Simulation summary

DFT-PBE run on Al2GaSbAs2 [I-4m2], at 4 GPa (remark: doubtful) finished: mean electronic dielectric constant ε∞ = 11.75, directionally averaged long-wavelength refractive index = 3.428
PBE+D3(BJ) run on ordered W0.5Mo0.5Se2 [P-6m2], [0001] axis strained uniaxially by -2.25% (remark: doubtful) finished: mean electronic dielectric constant ε∞ = 14.33, directionally averaged long-wavelength refractive index = 3.786
DFT-PBEsol run on CuAu-ordered GaP0.5As0.5 (remark: doubtful) finished: mean electronic dielectric constant ε∞ = 12.23
r²SCAN+D3(BJ) run on Al2YLaO6 [Imm2] finished: mean electronic dielectric constant ε∞ = 4.150, directionally averaged long-wavelength refractive index = 2.037
DFT-PBEsol run on ordered AlP0.5As0.5 [R3m], ε_biax = +4.5% in the (0001) plane (remark: doubtful) finished: mean electronic dielectric constant ε∞ = 9.371
DFT (LDA) run on vacancy-ordered double perovskite Cs2PdCl6 [Fm-3m] finished: mean electronic dielectric constant ε∞ = 3.234, directionally averaged long-wavelength refractive index = 1.798, double refraction (ne − no) = 0.000
DFT-PBE run on ordered AlAs0.75Sb0.25 [Pmm2], ε_biax = -1.6% in the (100) plane (remark: doubtful) finished: mean electronic dielectric constant ε∞ = 10.32
DFT-PBEsol run on Zn3SeTe2 [I-4m2], +2.4% uniaxial strain along [001], other dimensions held (remark: doubtful) finished: mean electronic dielectric constant ε∞ = 8.774
DFT-PBE run on potassium hexafluoroplatinate(IV) [P-3m1] finished: mean electronic dielectric constant ε∞ = 2.324, directionally averaged long-wavelength refractive index = 1.524, double refraction (ne − no) = -0.042 [measured: refractive index 1.5 (powder, at 589 nm, along c, grain immersion in white light)]
DFT-PBE run on PdAgKBr4 [Pmmm] (remark: doubtful) finished: mean electronic dielectric constant ε∞ = 3.883
DFT-PBE run on oldhamite (calcium sulfide) finished: mean electronic dielectric constant ε∞ = 4.989, directionally averaged long-wavelength refractive index = 2.234, double refraction (ne − no) = 0.000
DFT-PBE run on Al2GaAs3 [I-4m2], ε_biax = +2% in the (001) plane (remark: doubtful) finished: mean electronic dielectric constant ε∞ = 11.49
PBEsol+D3(BJ) run on wurtzite boron phosphide [P63mc], ε_biax = +2% in the (0001) plane finished: mean electronic dielectric constant ε∞ = 9.287 [measured: unstrained BP (F-43m): electronic permittivity 7.8 (300 K)]
DFT-PBEsol run on half-Heusler SnPdZr (remark: doubtful) finished: mean electronic dielectric constant ε∞ = 19.91, directionally averaged long-wavelength refractive index = 4.462
DFT (LDA) run on 1T-tin disulfide, at 6 GPa (remark: doubtful) finished: mean electronic dielectric constant ε∞ = 11.38 [measured: SnS2 (P-3m1) at ambient pressure: electronic permittivity 5.7 (along c, infrared reflectivity)]
DFT-PBE run on In3ScAl2N6 [P31m], -2.4% uniaxial strain along [11-20], other dimensions held (remark: doubtful) finished: mean electronic dielectric constant ε∞ = 6.392, directionally averaged long-wavelength refractive index = 2.528
r²SCAN+D3(BJ) run on Mg2CdZn3O6 [Cm] finished: mean electronic dielectric constant ε∞ = 3.878, directionally averaged long-wavelength refractive index = 1.969
DFT-PBE run on gallium arsenide [P63mc], in the GaP lattice (remark: doubtful) finished: mean electronic dielectric constant ε∞ = 11.73 [measured: unstrained GaAs (F-43m): electronic permittivity 10.9 (used at 9-11 um)]
DFT-PBE run on ordered In0.5Al0.5N [P3m1] (remark: doubtful) finished: mean electronic dielectric constant ε∞ = 6.181, directionally averaged long-wavelength refractive index = 2.486
PBE+D3(BJ) run on Ti2CO2 [I-4m2] (remark: doubtful) finished: mean electronic dielectric constant ε∞ = 8.481
DFT-PBE run on ordered Cd0.5Zn0.5S [P-4m2], +1% biaxial strain parallel to (110), zero out-of-plane strain (remark: doubtful) finished: mean electronic dielectric constant ε∞ = 6.164, directionally averaged long-wavelength refractive index = 2.483
DFT-PBE run on Cd2MgSe2Te [P3m1] (remark: doubtful) finished: mean electronic dielectric constant ε∞ = 7.116, directionally averaged long-wavelength refractive index = 2.668
DFT (LDA) run on CdInS2Cl [P2/m] (remark: doubtful) finished: mean electronic dielectric constant ε∞ = 7.076, directionally averaged long-wavelength refractive index = 2.660
DFT-PBE run on ordered Cd0.5Zn0.5S0.5Se0.5 [P3m1], ε_biax = +2% in the (0001) plane (remark: doubtful) finished: mean electronic dielectric constant ε∞ = 6.823